First-principles data

* Au$_{3}$Mg (Pm$\bar{3}$m): r²SCAN calculated energy gap 0.0 eV
* Sc$_{4}$AlN$_{5}$ (R$\bar{3}$m), biaxially strained by +2.4% in the (0001) plane, cell otherwise fixed: PBEsol (remark: doubtful: the gap is so narrow that the bands may be crossed or inverted) calculated energy gap 0.1 eV
* niobia (Nb$_{2}$O$_{5}$) (Pmmn), +0.75% (010) biaxial strain: r²SCAN average volume per atom 14 Å^3/atom [experiment: unstrained Nb2O5 (C2/c): volume = 11.91 Å³/atom (diffraction)]
* ZrSnGeSi$_{3}$N$_{8}$ (R3m): PBE0@PBE calculated energy gap 2.9 eV
* GaAlO$_{3}$ (Cm), +1.6% (001) biaxial strain: PBE calculated E$_{g}$^dir 2.862 eV [experiment: GaAlO3 (alloy, R-3c): band gap = 6.45 eV (film, XPS energy-loss onset)]
* Al$_{3}$SbAs$_{2}$ (I$\bar{4}$m2): PET-MAD-S 1.6 (machine-learned potential) bulk elastic modulus 61 GPa
* 2H-niobium(IV) selenide, +1% (0001) biaxial strain: GFN1-xTB (tight binding) (remark: doubtful: it relaxed to a cell whose proportions differ from the given one's by over 8%) N(E) within ~0.2 eV of E$_{F}$ 1.496 states/eV per atom, E$_{strain}$ 1.517 meV per atom, mean biaxial stress (tension positive) 1.068 GPa
* ferroelectric LiNbO3 (R3c), +1.6% uniaxial strain along [0001]: GW (G₀W₀@PBE) calculated E$_{g}$^dir 5.020 eV [experiment: unstrained LiNbO3 (R3c): smallest direct gap = 3.9 eV (single crystal, 298 K, direct transition)]